Simulation summary

| compound | symmetry | theory | cell volume per atom [Å^3/atom] | measured |
|---|---|---|---|---|
| Li2Ti2Ni2GaAl | P-4m2 | r²SCAN | 12.7 | - |
| Ag3ReBr8 | C222 | r2SCAN+rVV10 | 27.9 | - |
| TlZnScF6 | Imma | r²SCAN | 16.8 | - |
| BaZnSbF | P4/nmm | r²SCAN | 24.2 | volume = 24.08 Å³/atom (293 K, diffraction) |